- Sc2Hf3N4 (C2/m): r2SCAN net magnetic moment μ 0.00 μB/atom
- AgIn₅Te₈ (#5): r2SCAN+rVV10 atomic volume 35.1 Å³ per atom
- Ni₂O₉V₄ (#9): r2SCAN+U mass per unit volume 5.20 g/cm^3, E_compound − E_competing phases 21 meV atom⁻¹
- CuGeAsS (R3m): r2SCAN mass per unit volume 5.04 g/cm^3, E_compound − E_competing phases -18 meV atom⁻¹, cohesive energy (E_coh) 3.66 eV per atom, density of states at the Fermi energy 0.03 per eV per atom
- Cu₈HfMg₃ (#160): r2SCAN calculated E_gap 0.00 eV
- AgC₆N₅H₄ (#2): r2SCAN+rVV10 bulk modulus B 21 GPa
- ordered Bi₂Te₁.₅Se₁.₅ (#160), point defect Sᵢ: the study of a defect (r2SCAN+rVV10, against HSE06's band edges) defect formation energy at mid-gap under the most favorable growth conditions 1.39 eV, ΔE_f of the interstitial (E_F at mid-gap, μ of the pure element) 1.11 eV
- pyrochlore In₂Mn₂O₇: r2SCAN bulk modulus B 224 GPa [lab value: bulk modulus 240 GPa (powder, high-pressure X-ray diffraction)]
- (01-12)-oriented AlGaO₃ surface (#155): r2SCAN+rVV10 surface energy σ 1.95 J m-2
- (102)-oriented stannite-type Cu₂HgSe₄Sn surface, slab: large: r2SCAN meta-GGA (r2SCAN) adsorption energy for *H -0.262 eV
- As₄S₃ (tetraarsenic trisulfide) (#166), (11-26) facet: r2SCAN+D4 surface energy σ 0.45 J m-2
- ClNdRh (#164), spin polarization neglected: rev-vdW-DF2 mass per unit volume 6.10 g/cm^3, density of states at the Fermi energy 0.146 per eV per atom